First-principles data

| Crystal | Symmetry | experiment | Method | Volume per atom [A^3/atom] |
|---|---|---|---|---|
| InNiTe4 | No. 10 | - | r2SCAN+rVV10 | 26.0 |
| Er2O2Se | P-3m1 | volume = 16.79 Å³/atom (diffraction) | r²SCAN | 16.6 |
| Pb2Cu5Hf8 | No. 65 | - | SCAN | 19.1 |
| cubic perovskite CsMgCl3 | Pm-3m | - | r2SCAN+rVV10 | 25.5 |
| ordered ErW0.125Mo0.875O3 | No. 1 | - | r2SCAN+U | 12.1 |
| ZnZrSi | No. 62 | - | r²SCAN | 16.3 |
| CoLa2Si | No. 194 | - | r²SCAN | 27.9 |
| K4Tl2PbHg8CdS16 | F222 | - | r²SCAN | 28.3 |
| Mo2ScN3 | No. 155 | - | r²SCAN | 10.3 |
| HgSbAs | No. 160 | - | r2SCAN+rVV10 | 28.7 |
| needle-like strontium hafnium selenide | - | - | r2SCAN+rVV10 | 25.5 |
| rock-salt ZnO | Fm-3m | ZnO (P63mc): volume = 11.90 Å³/atom (293 K, diffraction) | r²SCAN | 9.7 |